Computed values

[r2SCAN meta-GGA] Ru2RhNiAl4 (Pmm2): average volume per atom = 12.9 Å³/atom
[r2SCAN+rVV10] HfTi2Te6 (P-31m): average volume per atom = 28.5 Å³/atom
[GGA-PBEsol] MgLu2GeO6 (R3), +1.2% biaxial strain in the (0001) plane: average volume per atom = 11.3 Å³/atom
[r2SCAN meta-GGA] Mn3FeAl4 (P4/mmm), -1.5% biaxial strain in the (110) plane (remark: doubtful: it relaxed to a cell whose proportions differ from the given one's by over 8%): average volume per atom = 12.6 Å³/atom
[DFT-LDA] CaAg2 (Imma), +1.5% biaxial strain in the (010) plane: average volume per atom = 21.8 Å³/atom; vs lab value: unstrained CaAg2 (Imma): volume 23.05 Å³/atom (diffraction)
[DFT-LDA] InGaS2Se (Cmc21), -1.5% uniaxial strain along [010]: average volume per atom = 22.2 Å³/atom
[r2SCAN meta-GGA] TiCoPtGa (I-4m2), at 4 GPa: average volume per atom = 13.3 Å³/atom
[r2SCAN meta-GGA] VAgGa (P4/nmm): average volume per atom = 15.1 Å³/atom
[HSE06 hybrid DFT] Ti2Au2NiCuZn2 (P-4m2): average volume per atom = 14.7 Å³/atom
[HSE06 hybrid DFT] InAl2As2Sb (Pm): average volume per atom = 26.6 Å³/atom
[GGA-PBEsol] Zr7Cr (Cmmm): average volume per atom = 20.7 Å³/atom
[MACE-MPA-0 (machine-learned potential)] BePb4S5 (R-3m): average volume per atom = 23.7 Å³/atom
[r2SCAN+rVV10] SrNiZnGe2 (I4mm): average volume per atom = 18.7 Å³/atom
[GGA-PBEsol] NaLi2F3 (I4/mmm): average volume per atom = 10.6 Å³/atom
[GGA-PBEsol] LaCoSn5 (P4/mmm): average volume per atom = 23.2 Å³/atom
[r2SCAN meta-GGA] BeZnSTe (R3m), +1.6% uniaxial strain along [0001]: average volume per atom = 21.5 Å³/atom
[r2SCAN+SOC] AgBiF4 (I41/amd), +2.4% biaxial strain in the (001) plane: average volume per atom = 15.5 Å³/atom
[HISS] Ru2Ga3 (I4/mmm), +1.5% uniaxial strain along [100]: average volume per atom = 13.6 Å³/atom
[rev-vdW-DF2] PdSe2I6 (P-1), at 4 GPa: average volume per atom = 31.4 Å³/atom
[r2SCAN meta-GGA] BaAu2GaGe (I-4m2): average volume per atom = 23.2 Å³/atom
[r2SCAN meta-GGA] Y2Au2In (Cmmm): average volume per atom = 23.6 Å³/atom
[HSE06 hybrid DFT] ScCuS2 (P3m1): average volume per atom = 18.4 Å³/atom; vs lab value: volume 18.40 Å³/atom (diffraction)
[PET-OMat-S (machine-learned potential)] Rb2TlI3 (Immm), -1.5% biaxial strain in the (001) plane: average volume per atom = 49.2 Å³/atom
[HSE06+D3(BJ)] TaWSe3S (Pm), +0.75% biaxial strain in the (001) plane: average volume per atom = 19.2 Å³/atom
[r2SCAN meta-GGA] Ga2AlNP2 (Imm2), -2% biaxial strain in the (001) plane: average volume per atom = 16.3 Å³/atom
[AM05] AgLa (Pm-3m): average volume per atom = 26.5 Å³/atom; vs lab value: volume 26.58 Å³/atom (diffraction)
[BEEF-vdW] ordered Hf0.5Ti0.5SeTe (P-3m1), +1.5% uniaxial strain along [11-20]: average volume per atom = 27.5 Å³/atom
[PBEsol+D3(BJ)] ordered HgGeP1.5As0.5 (C2): average volume per atom = 22.3 Å³/atom
[optB88-vdW] LaPdIn2Si (Imm2): average volume per atom = 22.9 Å³/atom
[GAM] ordered In0.8Al0.2P (I-4m2): average volume per atom = 25.0 Å³/atom
[HSE06 hybrid DFT] BaSrCdTeO6 (Cm): average volume per atom = 14.3 Å³/atom
[r2SCAN meta-GGA] ordered W0.5Mo0.5Ru2Ir (Amm2): average volume per atom = 14.1 Å³/atom